Simulation summary

According to MS2, Ge2 Ta1 V1 (space group Pmm2, #25) has a calculated energy band gap of 0.00 eV.

According to HSE03, hexagonal LaCl3 has a calculated energy band gap of 5.55 eV. Experimentally, LaCl3 (P63/m) has a band gap of 7.0 eV.

At the PBE+D3 level, Al4TeSe2S (space group P3m1) (+1.5% shear strain between [1-100] and [0001]) shows a calculated energy band gap of 0.60 eV.

At the DFT (PBE) level, V3Co (space group Pm-3n) (on the lattice of V3Rh) shows a calculated energy band gap of 0.00 eV.

At the DFT (PBE) level, wurtzite MgO shows a calculated energy band gap of 3.41 eV. In experiments on MgO (Fm-3m), the band gap is 7.6 eV.

According to rev-vdW-DF2, Mo3 N4 Zr1 (space group P-3m1, #164) (under 9 GPa) has a calculated energy band gap of 0.00 eV.

According to DFT (PBEsol), Ag1 Fe5 Ni4 Pt2 (space group Pmm2, #25) ([010]–[001] shear strain: +0.75%) has a calculated energy band gap of 0.00 eV.

At the DFT (PBEsol) level, Cr1 N3 Nb1 Ti1 (space group P3m1, #156) (-1% (11-20) biaxial strain) shows a calculated energy band gap of 0.00 eV.

At the DFT (PBEsol) level, CuHg3S4 (space group Pmm2) (-1% biaxial strain in the (010) plane) shows a calculated energy band gap of 0.00 eV.

At the HSE06@PBE level, As1 Ga3 O12 P2 (space group C2, #5) shows a calculated energy band gap of 5.92 eV.

According to PBE+D3(BJ), CdPTe3 (space group C2/m) (+2.4% biaxial strain in the (001) plane) has a calculated energy band gap of 0.35 eV.

At the DFT (PBE) level, Sc2Pd3Al3 (space group P-4m2) (+2.25% biaxial strain in the (001) plane, other dimensions held) shows a calculated energy band gap of 0.00 eV.

At the DFT (PBEsol) level, Ru3Mo2NiCu2 (space group C222) (on the lattice of Ru3Co2NiCu2) shows a calculated energy band gap of 0.00 eV.

According to DFT (PBEsol), In2 Ni1 O4 (space group I4/mmm, #139) (keeping the NiY2O4 lattice) has a calculated energy band gap of 0.00 eV.

According to PBE0@PBE, Ca1 H1 Li1 O4 Si1 (space group P2_1, #4) has a calculated energy band gap of 7.54 eV.

According to LAK, Zr6NiTe2 (space group P-62m) (+2.4% biaxial strain in the (0001) plane) has a calculated energy band gap of 0.00 eV.

At the SCAN level, Li4TeSeO8 (space group Amm2) (-1.5% biaxial strain in the (001) plane) shows a calculated energy band gap of 2.93 eV.

According to DFT (LDA), Bi4 Pb7 Se13 (space group C2/m, #12) ([100] axis strained uniaxially by +1%) has a calculated energy band gap of 0.36 eV. When unstrained Bi4 Pb7 Se13 (C2/m) is measured, the band gap is 0.23 eV (diffuse reflectance).

According to DFT (r2SCAN), C1 N1 Ta1 W1 (space group P3m1, #156) has a calculated energy band gap of 0.00 eV.

According to LDA (VWN), a sheet of SnAs2Se4 (on the lattice of SnSc2Se4) has a calculated energy band gap of 0.30 eV.

According to HSE03, hematite (Fe2O3) (remark: doubtful: the run may have ended in a false, metastable or unconverged electronic or spin state) has a calculated energy band gap of 2.80 eV. Measurements on it find a band gap of 2.2 eV (hematite, direct).

According to DFT (PBE), Ge1 N4 Si2 (space group P2_1/m, #11) ([010]–[100] shear strain: +4.5%) has a calculated energy band gap of 3.46 eV.

According to WC, Ag1 In1 Li2 (space group F-43m, #216) has a calculated energy band gap of 0.00 eV.

According to DFT (r2SCAN), Al1 Ru2 Ti1 (space group P4/mmm, #123) has a calculated energy band gap of 0.00 eV.

According to DFT (PBE), Cd4HgTe5 (space group R3m) has a calculated energy band gap of 0.27 eV. As measured, Cd4HgTe5 (alloy, F-43m) has a band gap of 1.05 eV (300 K, optical transmission).

According to HSEsol, Cd1 O3 Sn2 (space group C2/m, #12) has a calculated energy band gap of 1.79 eV.

At the PBE0@PBE level, Ga4 S3 Se1 (space group P3m1, #156) (-1.6% (0001) biaxial strain) shows a calculated energy band gap of 2.91 eV.

According to HSE06@PBE, a 2D form of Ge1 I2 La1 Lu1 (under an in-plane biaxial strain of +2.4%) has a calculated energy band gap of 0.86 eV.

At the PBE0@PBE level, GaB5N4P2 (space group Amm2) shows a calculated energy band gap of 1.84 eV.

According to DFT (r2SCAN), Ge1 Ni1 Pd1 Si1 (space group Pmn2_1, #31) has a calculated energy band gap of 0.00 eV.

According to r²SCAN+rVV10, Hf1 S4 Zr1 (space group P-6m2, #187) (keeping the ZrMoS4 lattice) (remark: doubtful: so small a gap may close between the k-points) has a calculated energy band gap of 0.05 eV.

According to DFT (PBEsol), a 2D form of S2 Sn1 has a calculated energy band gap of 1.51 eV.